Computed values

According to GGA-PBEsol, AgCdLa₄Mg₆ [Fmm2] has a density of states within about 0.4 eV of the Fermi level of 0.824 states/eV per atom, a shear modulus (Hill average) of 21.96 GPa, a Young's modulus (Hill average) of 55.72 GPa, a Poisson's ratio (Hill average) of 0.269, a longitudinal speed of sound in a polycrystal of 3.776 km/s and a transverse speed of sound in a polycrystal of 2.124 km/s. According to PBEsol+DMFT, CoPt₈ [I4/mmm] (10 GPa) has a largest lasting moment of a d shell in the paramagnet of 1.732 μB and a largest instantaneous moment of a d shell of 1.971 μB. According to HSE, Bi2Ti4O11 [C2/m] (-1% biaxial strain in the (001) plane) has a volume of 12.0 Å³ per atom. When unstrained Bi2Ti4O11 (C2/m) is measured, the volume is 12.24 Å³/atom (diffraction). According to PET-MAD-S 1.6 (machine-learned potential), Al₆As₅GaP₂ [R3m] has a shear modulus (Hill average) of 41.67 GPa, a Young's modulus (Hill average) of 104.5 GPa, an elastic constant C11 of 134.8 GPa, an elastic constant C12 of 43.13 GPa, an elastic constant C13 of 34.19 GPa and an elastic constant C33 of 144.5 GPa. At the GGA-PBEsol level, InZn₃Zr₄ [P4/mmm] (cell parameters taken from Zr₄Au₃In) shows a mean distance to the nearest neighbour of 2.963 Å and a mean distance from the Zn site to its 12 nearest neighbours of 3.002 Å. At the GGA-PBEsol level, YSc2Pt6Pd3 [C2/m] shows a formation energy of -0.98 eV per atom. At the HISS level, CuNi₄Ti [F4̄3m] (cell parameters taken from ScNi₄Cu) (remark: doubtful) shows a density of states within about 0.2 eV of the Fermi level of 0.398 states/eV per atom. At the PET-OMat-S (machine-learned potential) level, AlCdSbSe [R3m] shows a lowest optical phonon at the zone centre (negative if imaginary) of 40.79 cm⁻¹. At the rVV10 level, SeTa₂ [P4/nmm] shows a lowest optical phonon at the zone centre (negative if imaginary) of 43.44 cm⁻¹. At the GGA-PBEsol level, Sc4SnO8 [C2/m] shows a transverse speed of sound in a polycrystal of 3.247 km/s and an elastic Debye temperature of 456.2 K. According to GGA-PBEsol, CsNaO2Cl [Cm] has a bulk modulus of 20 GPa. According to GGA-PBEsol, Cd₂SiTe₄ [I4̄2m] has a volume of 33.3 Å³ per atom. According to SevenNet-0 (machine-learned potential), Ce₆IrO₁₂ [R3̄] (remark: without LO-TO splitting) has a highest zone-center phonon frequency of 465 cm⁻¹. According to r²SCAN-L, Al₂Cu₃O₆Sc [C2/m] has a mean electron effective mass of 0.71 electron masses. At the PET-OMat-S (machine-learned potential) level, Ba₃Bi₂Sb₂SrZn₂ [Pm] shows a volume of 37.1 Å³ per atom. According to r²SCAN, IrNiPt₂Ta₂Zn₂ [C222] has a density of states within about 0.4 eV of the Fermi level of 0.490 states/eV per atom, a highest zone-centre vibration of the computed cell of 223.2 cm⁻¹ and an energy of mixing from TaIrPtZn and TaNiPtZn in the I-4m2 structure of 5.245 meV/atom. According to GGA-PBEsol, InNTi₂ [R3̄m] (cell parameters taken from Hf₂InN) has a lowest optical phonon at the zone centre (negative if imaginary) of 68.37 cm⁻¹. According to r²SCAN, GeRu₃Si₃Zr₂ [Amm2] has a density of states within about 0.2 eV of the Fermi level of 0.421 states/eV per atom. According to GGA-PBEsol, Y2InN [R-3m] (remark: without LO-TO splitting) has a highest zone-center phonon frequency of 376 cm⁻¹. According to HSE, In₂N₇Sc₄Y [R3m] has a theoretical band gap of 1.76 eV. At the HSE level, V2MoPd [P4/mmm] shows a volume of 14.1 Å³ per atom. According to optB88-vdW, AgAlCuPt [Pmmm] has a lowest optical phonon at the zone centre (negative if imaginary) of 70.34 cm⁻¹. According to r²SCAN, SSbSc [P4/nmm] has a resistivity at 300 K of 14.8 μΩ cm. According to DFT-LDA, Rb2NaRhI6 [P-3m1] has a hole mass (harmonic mean over directions) of 0.836 m_e and a highest zone-centre vibration of the computed cell of 217.9 cm⁻¹. At the r²SCAN+D3(BJ) level, β-GaSe [P6₃/mmc] (0.5 GPa) shows a lattice constant a of 3.743 Å, a lattice constant c of 15.92 Å, a density of 5.112 g/cm³, a mean distance to the nearest neighbour of 2.438 Å, a shortest distance from Ga to its first shell of neighbours of 2.425 Å and a longest distance from Ga to its first shell of neighbours of 2.452 Å. In experiments on GaSe (hexagonal, P63/mmc) at ambient pressure, a = 3.755, c = 15.94 Å and the density is 5.03 g/cm³. According to GFN1-xTB (tight binding), 4H-Ge [P63/mmc] (-0.8% uniaxial strain along [11-20]) has a lowest optical phonon at the zone centre (negative if imaginary) of 41.16 cm⁻¹. At the SCAN+rVV10 level, ScInSb2Te6 [R3m] shows a density of states within about 0.2 eV of the Fermi level of 0.191 states/eV per atom. At the r²SCAN level, ScInTe2 [P63/mmc] (remark: without LO-TO splitting) shows a highest zone-center phonon frequency of 250 cm⁻¹. According to GGA-PBEsol, BeGeNa₂SSe₃ [P1] (+0.75% equibiaxial strain in (001)) has an energy relative to the unstrained cell of 0.571 meV/atom and a mean in-plane stress, positive in tension of 0.525 GPa. According to GGA-PBEsol, GaTa₃ [Pmmn] has a lowest optical phonon at the zone centre (negative if imaginary) of -77.12 cm⁻¹. At the GGA-PBEsol level, CdMgS₃Zn [R3m] (+2% axial strain along [112̄0] at fixed cross-section) shows a lowest optical phonon at the zone centre (negative if imaginary) of 44.99 cm⁻¹, a mean electronic relative permittivity of 5.430 and a long-wavelength refractive index (mean over directions) of 2.330. At the DFT-LDA level, PbSiO4 [I-4] (remark: doubtful: it includes the strain energy of another functional's geometry) shows a formation energy of -1.85 eV per atom.